DFT results

| compound | symmetry | case | observed | method | remark | result |
|---|---|---|---|---|---|---|
| BiScO3 | R3c, #161 | - | - | DFT (PBEsol) | doubtful | mean electron mass 0.73 m_e |
| TiMnAu4Zn2 | P4/mmm, #123 | - | - | PET-OMat-S (machine-learned potential) | - | shear modulus (Hill average) 19.10 GPa; Young's modulus (Hill average) 54.35 GPa; elastic constant C11 181.7 GPa; elastic constant C12 57.13 GPa; elastic constant C13 112.5 GPa; elastic constant C33 131.3 GPa |
| CaAu5Si2 | Immm, #71 | +0.5% [010] uniaxial strain | - | DFT (PBEsol) | - | volume 18.6 Å³/atom |
| ZnO | R3m, #160 | - | ZnO (P63mc): volume = 11.80 Å³/atom (diffraction) | CHGNet 0.3.0 (machine-learned potential) | - | volume 12.4 Å³/atom |